| crystal | symmetry | case | functional | result | experiment |
|---|---|---|---|---|---|
| wurtzite ZnS | P63mc | +0.8% biaxial strain in the (0001) plane | Stillinger-Weber (force field) | mean atomic volume 19.9 Å³/atom | unstrained ZnS (P63mc): volume 19.81 Å³/atom (diffraction) |
| Al3PSb2 | I-4m2, No. 119 | - | DFT (PBE) | conduction-band effective mass 0.18 m_0 | - |